Calculated properties

When Hf4GeC2 [No. 63] is calculated with r²SCAN, the shortest Hf–C bond length is 2.26 Å and the shortest Hf–Ge bond length is 2.66 Å.
When Ba2MnNbO6 [No. 62] is calculated with r2SCAN+U shifted to the HSE06 gap, the real part of the refractive index for E ∥ a at 589 nm is 2.35, the index of refraction for b-polarized light (589 nm) is 2.31 and the refractive index for 589 nm light polarised parallel to the c-axis is 2.32.
We ran r²SCAN on Ga2Si2O7 [No. 14] and found that its elastic constant C11 is 253 GPa, its elastic constant C12 is 125 GPa, its elastic constant C13 is 84.1 GPa, its elastic constant C22 is 246 GPa, its elastic constant C23 is 80.6 GPa and its elastic constant C33 is 173 GPa.
We ran r²SCAN on Y8Ag2Zn [No. 12] and found that its paramagnetic Curie–Weiss temperature is 59 K.
When Au2Zn2Bi [No. 139] is calculated with r²SCAN, the Au 5d partial density of states at the Fermi level per eV per Au atom is 0.076, the Zn 3d partial density of states at the Fermi level per eV per Zn atom is 0.006, the Bi 6s partial density of states at the Fermi level per eV per Bi atom is 0.013 and the Bi 6p partial density of states at the Fermi level per eV per Bi atom is 0.81.
We ran r²SCAN on MgCrRh6 [No. 123] and found that its bulk modulus K is 215 GPa.
We ran r²SCAN on SmAgSi [No. 189] and found that its shortest Ag–Si bond length is 2.73 Å and its shortest Sm–Si bond length is 2.97 Å.
We ran r²SCAN on LaHfGe [I4/mmm] and found that its mean Bader basin volume V_Bader of La is 26.8 Å³, its mean Bader basin volume V_Bader of Hf is 19.7 Å³ and its mean Bader basin volume V_Bader of Ge is 30.3 Å³.
When La6Mg23C [No. 225] is calculated with r²SCAN, the color coordinate L* is 87, the a* (CIELAB colour) is 0.00, the b* value is 4 and the CIELAB chroma C* is 4.
When Y3Ru2Ge4 [No. 12] is calculated with r²SCAN, the reflectance at a wavelength of 450 nm is 45 %, the reflectance at a wavelength of 550 nm is 46 %, the reflectance at a wavelength of 633 nm is 46 % and the reflectance at a wavelength of 650 nm is 46 %.
When ThV2O6 [No. 12] is calculated with HSE06, the max. abs. magnetic moment per V atom (within atomic spheres) is 0.79 μB.
We ran r²SCAN on Sc6SeS3 [P21/m] and found that its elastic shear modulus is 45.6 GPa, its modulus of elasticity is 117 GPa, its ν is 0.28, its mass per unit volume is 3.76 g cm⁻³, its bulk modulus B is 86.1 GPa and its universal anisotropy index A^U is 0.48.
When Sr2Ni3Si2 [No. 51] is calculated with r²SCAN, the bulk modulus K is 76 GPa.
When Rb3AlF7 [No. 127] is calculated with r²SCAN, the Al 3p partial density of states at the Fermi level per eV per Al atom is 0.002 and the F 2p partial density of states at the Fermi level per eV per F atom is 1.48.
We ran r2SCAN+rVV10 on La3AsTe2 [No. 71] and found that its mean Bader basin volume V_Bader of La is 24.2 Å³, its mean Bader basin volume V_Bader of As is 36.8 Å³ and its mean Bader basin volume V_Bader of Te is 42.0 Å³.
We ran HSE06 on ordered Cd0.2Zn0.8S [No. 156] and found that its calculated direct band gap is 2.57 eV and its bandgap calculated with spin–orbit coupling (SOC) is 2.55 eV. In the lab, Cd0.2Zn0.8S (alloy, F-43m) shows a band gap of 3.25 eV (film, 190 nm, optical absorption).
We ran r2SCAN+rVV10 on AgN2HO6 [C2/c] and found that its V/N is 11 Å3/atom.
When La6CP2Se3 [C2/m] is calculated with r2SCAN+rVV10, the Bader partial charge averaged over La sites is 1.64 e, the Bader partial charge averaged over C sites is -2.10 e, the Bader partial charge averaged over P sites is -1.80 e and the Bader partial charge averaged over Se sites is -1.39 e.
When KGaSi [No. 187] is calculated with r²SCAN, the elastic constant C11 is 123 GPa, the elastic constant C12 is 29.1 GPa, the elastic constant C13 is 4.3 GPa, the elastic constant C33 is 50.5 GPa and the elastic constant C44 is 13.8 GPa.
When La12Ru6Sn [No. 204] is calculated with r²SCAN, the interband part of Im ε(ω) at a photon energy of 3 eV is 15 and the interband part of Im ε(ω) at a photon energy of 5 eV is 7.0.
When La5CoPb3 [No. 193] is calculated with r²SCAN, the modulus of the Co atomic spin moment with SO coupling is 1.11 μB.
We ran r²SCAN on La2FeZnC [No. 123] and found that its volume-specific absorption cross-section σ_abs/V of a small sphere in H₂O (400–700 nm) is 21 μm²/μm³ and its volume-specific absorption cross-section σ_abs/V of a small sphere in H₂O (700–1350 nm) is 6.3 μm²/μm³.
We ran r²SCAN on Ho3Ni6Si2 [No. 229] and found that its Ho 5d electron count per atom (filled states) is 2.3, its occupied Ho 5d band center relative to the Fermi level is -2.64 eV, its Ni 3d electron count per atom (filled states) is 8.9, its occupied Ni 3d band center relative to the Fermi level is -2.20 eV, its Si 3p electron count per atom (filled states) is 3.2 and its occupied Si 3p band center relative to the Fermi level is -3.86 eV.
We ran r²SCAN on ZrCuGa [No. 44] and found that its unscreened Drude plasma energy is 3.86 eV, its smallest eigenvalue of the unscreened plasma frequency tensor is 3.21 eV, its lowest plasmon energy ħω_pl is 15.52 eV, its percentage of solar radiation absorbed by an opaque slab is 48 %, its luminous transmittance T_lum for a 10 nm thin film is 31 % and its spectral width of the indefinite-permittivity range is 0.00 eV.
When ZnCoPuO6 [No. 163] is calculated with r2SCAN+U, the E_form is -1.9 eV per atom.
When Au8Zn2Si [No. 71] is calculated with r²SCAN, the density of states at the Fermi energy is 0.29 per eV per atom.
We ran r²SCAN on Ir12In2Si7 [No. 174] and found that its Ir 5d partial density of states at the Fermi level per eV per Ir atom is 0.44, its In 5s partial density of states at the Fermi level per eV per In atom is 0.029, its In 5p partial density of states at the Fermi level per eV per In atom is 0.11 and its Si 3p partial density of states at the Fermi level per eV per Si atom is 0.15.
When Mg3AuAl3Ge2 [No. 189] is calculated with r²SCAN, the Bader partial charge averaged over Mg sites is 1.61 e, the Bader partial charge averaged over Au sites is -3.94 e, the Bader partial charge averaged over Al sites is 1.55 e and the Bader partial charge averaged over Ge sites is -2.77 e.
We ran r2SCAN+U+rVV10 on ordered NiI1.5Br0.5 [No. 12] and found that its V/N is 29 Å3/atom.
We ran r²SCAN on NbRhGe [P-6m2] and found that its electric field gradient V_zz at Ge is 10.7 ×10²¹ V/m², its asymmetry parameter of the electric field gradient at Ge is 0.00, its absolute value of the nuclear quadrupole coupling constant of germanium is 50.7 MHz and its highest-frequency Ge NQR line is 8.45 MHz.
When Rb3Zn2F9 [No. 167] is calculated with r²SCAN, the magnetic moment per atom is 0.1 μ_B/atom.
When BaNi10P6 [No. 64] is calculated with r²SCAN, the worst-axis resistivity scaling figure of merit ρ_0 × λ is 34.9 ×10⁻¹⁶ Ω m².